{"formula": "LiCaAlF6", "sg": "P-31c", "xc": "r²SCAN", "E_coh [eV per atom]": 5.25}
{"formula": "NbSe3", "sg": "P2_1/m", "xc": "r²SCAN", "magnetic moment [μB per atom]": 0.0}
{"formula": "zincblende HgTe", "measured": "bulk modulus = 42.3 GPa", "xc": "OFR2", "bulk modulus B [GPa]": 42}
{"formula": "hP12-WB2", "measured": "a = 2.981 Å (powder, 300 K, X-ray diffraction)", "xc": "PBE+D3", "lattice constant a [angstrom]": 2.993, "lattice parameter c [angstrom]": 13.970}